- ordered Ge₀.₅Si₂.₅N₄ [R3̄m, rhombohedral]: DFT-PBEsol cell volume per atom 8.6 Å³ per atom
- Bi₃Sb₅ [Cm, monoclinic], Cm-ordered, unlike-pair fraction 58%: DFT-PBE ρ 7.544 g/cm3, avg. NN distance rNN 2.974 Å, unit cell dimension a 9.405 Å, b-axis length 8.921 Å, c-axis lattice parameter 6.504 Å, ∠(a, c) of the conventional cell 94.36 deg
- La₃TiBi₂O₉ [Cmmm, orthorhombic]: DFT (LDA) electronic DOS in a window of about ±0.4 eV centered on the Fermi energy 0.882 states/eV per atom
- reidite-type hafnium silicate: DFT-PBEsol (remark: without LO-TO splitting) ω_max(Γ) 878 1/cm [experiment: HfSiO4 (I41/amd): highest zone-centre phonon 1022 cm⁻¹ (powder, Raman spectroscopy)]
- ordered Hg₀.₅Zn₀.₅S [P3m1, trigonal]: DFT-PBE (remark: without LO-TO splitting) ω_max(Γ) 308 1/cm
- CaCdZnS₃ [P3m1, trigonal], biaxial ε∥ = -2%, (0001) plane: DFT-PBE cell volume per atom 25.0 Å³ per atom
- MgS (magnesium sulfide) [P6₃mc, hexagonal]: PET-MAD-S 1.6 (machine-learned potential) cell volume per atom 22.7 Å³ per atom [experiment: MgS (Fm-3m): volume 17.61 Å³/atom (diffraction)]
- PdPb₂ [I4/mcm, tetragonal], -1.5% axial strain in the [001] direction: DFT-r2SCAN unit cell dimension a 6.972 Å, c-axis lattice parameter 5.818 Å, ρ 12.23 g/cm3, avg. NN distance rNN 2.962 Å, shortest Pb–X distance (X in the first shell) 2.989 Å, longest Pb bond length in the first coordination shell 3.693 Å [experiment: unstrained PdPb2 (CuAl2 type, I4/mcm): a = 6.849, c = 5.833 Å (X-ray diffraction)]